## Fe3Sn (space group #225)
r²SCAN results
density of states within about 0.4 eV of the Fermi level: 0.776 states/eV per atom
spin polarisation near the Fermi level: -56.29 %
largest spin moment on one atom: 2.779 μB
measured: Fe3Sn (P63/mmc): ordered moment 2.27 μB (single crystal, for Fe, 2 K, SQUID saturation magnetisation per Fe)

## C49 titanium disilicide (space group #63)
r²SCAN results
density of states within about 0.2 eV of the Fermi level: 0.236 states/eV per atom

## copper chromium disulfide(11-20) (space group #160), 5.2 Å thin film
PBEsol results
mean distance to the nearest neighbour: 2.231 Å
distance between the film's outermost nuclei: 3.691 Å
shortest distance between two atoms: 2.173 Å

## VAlO3(0001) (space group #148), 18.2 Å thin film
PBEsol results
work function: 3.4 eV